monoclinic Au2Rb3Cs3Br4 in #12 / DFT-PBEsol / formation energy: -1.27 eV/atom
Ba2Lu2O5 in P4/mmm, at 8 GPa / r2SCAN+SOC / volume: 16.0 Å³/atom
CeSnO4 in P4/mmm, 1 + 1 superlattice / DFT (r2SCAN) / calculated band gap: 1.17 eV
La2AlCd in P4/mmm, on the lattice of La2InCd / hybrid DFT (HSE06) (remark: without LO-TO splitting) / highest zone-center phonon frequency: 188 cm-1
BaPbCdO2Br2 in Cm / DFT (r2SCAN) / calculated band gap: 3.16 eV
MgVO3 in Cmcm, +1.6% biaxial strain in the (100) plane / revTPSS / largest spin moment on one atom: 0.980 μB
baddeleyite-type hafnium dioxide, uniaxially strained by -2.4% along [100] / hybrid DFT (HSE06) / calculated smallest direct gap: 5.848 eV; vs expt.: unstrained HfO2 (monoclinic, P21/c): smallest direct gap 5.61 eV (powder, 300 K, diffuse reflectance)
tetragonal BiNi5Te2 in #139 / HISS / calculated band gap: 0.00 eV